* güggenite (MgCu2O3), P_Mg defect, x_P = 12.5%: r2SCAN DOS within ~0.4 eV of EF 0.428 states/eV per atom
* Sr4Pd3Au5Sn2Ge6 [Fmm2]: SG4 DOS within ~0.4 eV of EF 0.464 states/eV per atom
* Sr2ScZrO6 [C2/m]: r²SCAN+D3(BJ) DOS within ~0.4 eV of EF 0.861 states/eV per atom
* Hf4NbN4 [I4/m], H_i^{0} defect, 36-atom supercell: r2SCAN DOS within ~0.4 eV of EF 0.273 states/eV per atom
* Y6SiAs2Se3 [C2/m], v_Se^{0} defect (site 2 of 2), 36-atom supercell: LDA DOS within ~0.4 eV of EF 0.320 states/eV per atom
* Ta2Ni4AlGe5 [I4/mmm]: PBEsol DOS within ~0.4 eV of EF 0.465 states/eV per atom
* Zr4GaN3 [P63/mmc], v_Ga^{0} defect, 48-atom supercell: PBEsol DOS within ~0.4 eV of EF 0.331 states/eV per atom
* Ti10CuSb5 [C2], neutral Ti vacancy (6-fold site), 32-atom cell: optPBE-vdW DOS within ~0.4 eV of EF 1.089 states/eV per atom
* TbFe4Al8 [I4/mmm]: r2SCAN DOS within ~0.4 eV of EF 0.523 states/eV per atom, spin polarization near the Fermi level -45.85 %, maximum atom-resolved spin moment 5.827 Bohr magnetons
* LaPtSi2 [C2/c], Ge_Si defect (3-fold site), 1/16 substitution: SOGGA DOS within ~0.4 eV of EF 0.373 states/eV per atom
* ScNi5 [P6/mmm]: r2SCAN DOS within ~0.4 eV of EF 0.888 states/eV per atom, spin polarization near the Fermi level -47.64 %, maximum atom-resolved spin moment 0.478 Bohr magnetons
* HfTi9Ge6 [P312]: optPBE-vdW DOS within ~0.4 eV of EF 0.779 states/eV per atom
* TiW2 [Fd-3m], vanadium atom occupying a titanium lattice site, 1/8 substitution: r2SCAN DOS within ~0.4 eV of EF 0.483 states/eV per atom
* Y4Ir7Ge6 [Im-3m], Sn_Ge defect, x_Sn = 8.33%: r²SCAN+SOC DOS within ~0.4 eV of EF 0.362 states/eV per atom
* TaB2 [P-3m1], Rh_Ta defect, 1/18 substitution: PBEsol DOS within ~0.4 eV of EF 0.269 states/eV per atom
* HfZrAsP [P-6m2], v_Hf^{0} defect, 32-atom supercell: r2SCAN DOS within ~0.4 eV of EF 0.351 states/eV per atom
* Au2Cu3Zn3 [Pmmm], neutral C interstitial, 32-atom cell: HSE06 DOS within ~0.4 eV of EF 0.223 states/eV per atom
* Zr3PdZn2 [P4/mmm], neutral Zn vacancy, 24-atom cell: HSE06 DOS within ~0.4 eV of EF 0.664 states/eV per atom
* CoAl6Si2 [P-62m], Ge_Si defect, x_Ge = 8.33%: PBEsol DOS within ~0.4 eV of EF 0.265 states/eV per atom
* Rh2ZnPdBi8 [I4/mmm]: r²SCAN+SOC (remark: doubtful) DOS within ~0.4 eV of EF 0.363 states/eV per atom, mixing enthalpy with respect to P4/mmm RhPdBi4 and P4/mmm RhZnBi4 -17.77 meV/atom
* TaNb2W4Cr [C2/m]: r2SCAN DOS within ~0.4 eV of EF 0.587 states/eV per atom
* Co [Fm-3m]: r2SCAN DOS within ~0.4 eV of EF 0.726 states/eV per atom, spin polarization near the Fermi level -65.20 %, maximum atom-resolved spin moment 1.927 Bohr magnetons; vs observed: Co (cubic close-packed (fcc), nanocrystalline, Fm-3m): ordered moment 1.8 μB (film, 21.6 nm, for Co, 300 K, SQUID magnetometry)
* W5Si3 [C2/c], In substituting for W (6-fold site), 1 in 20: r²SCAN+SOC DOS within ~0.4 eV of EF 0.549 states/eV per atom
* Ba8RhPt3 [R-3m]: r2SCAN DOS within ~0.4 eV of EF 0.589 states/eV per atom
* ScRh2Pt [P4/mmm], Hf_Sc defect, 1/8 substitution: PBEsol DOS within ~0.4 eV of EF 0.856 states/eV per atom
* CaMg14Zr [P-6m2], neutral Zr-on-Mg antisite (next to 10 Mg and 2 Zr), 32-atom cell: HSE06 DOS within ~0.4 eV of EF 0.500 states/eV per atom
* MgCu3Ga2 [P63/mmc], Cd substituting for Mg, 1 in 6: PBEsol DOS within ~0.4 eV of EF 0.291 states/eV per atom
* PtAg3 [Pm-3m], Al_Pt defect, 1/8 substitution: HSEsol DOS within ~0.4 eV of EF 0.210 states/eV per atom
* Mg2TiGa [P4/mmm]: HSE06 DOS within ~0.4 eV of EF 0.431 states/eV per atom
* Mg3RuRh2Sn3 [P-62m], v_Mg^{0} defect, 27-atom supercell: PBEsol DOS within ~0.4 eV of EF 0.524 states/eV per atom
* VCo2Ga [Fm-3m], Ir_Co defect, x_Ir = 25%: r2SCAN DOS within ~0.4 eV of EF 0.390 states/eV per atom, net spin magnetisation per cell 4 Bohr magnetons, maximum atom-resolved spin moment 1.437 Bohr magnetons
* Ti2ZnN [P63/mmc], Sb substituting for Zn, 1 in 8: SCAN+rVV10 DOS within ~0.4 eV of EF 0.440 states/eV per atom